Calculated properties

Ta4VMn5 (P4/mmm, tetragonal), +2% (001) biaxial strain / HSE06 / calculated band gap 0.00 eV
PdAl2 (Fm-3m, cubic), -1% (110) biaxial strain / r²SCAN-L / calculated band gap 0.00 eV
InAl5P2As4 (Cm, monoclinic), at the lattice parameters of InAl5P2Sb4 / evGW@r²SCAN / calculated band gap 1.49 eV
Ca3GeO (Imma, orthorhombic), +2.25% axial strain along [010] at fixed cross-section / r2SCAN / calculated band gap 0.33 eV [experimental value: Ca3GeO (Imma): optical gap = 0.8 eV (from a Tauc plot for a direct gap, at room temperature, by diffuse reflectance, on a pressed powder)]
CH2ClI (Pna21), -0.5% biaxial strain in the (001) plane / HSE06+D3(BJ) / calculated band gap 4.66 eV
Co2PtGeSi2 (P4/mmm) / PBEsol / calculated band gap 0.00 eV
MgMnSe2 (P-4m2) / r2SCAN / calculated band gap 1.60 eV
LaCe2Sn3Bi6 (C2/m, monoclinic) / HISS / calculated band gap 0.00 eV
Ni3Fe (I4/mmm) / PBEsol / calculated band gap 0.00 eV
Ba2HfO4 (I4/mmm, tetragonal) / PBEsol / calculated band gap 3.36 eV
C3H5N9 (P-1, triclinic) / HSE06+D3 / calculated band gap 4.64 eV
Zn4Cu3 (I4/mmm, tetragonal), uniaxial [110] strain of -1.5% / PBEsol / calculated band gap 0.00 eV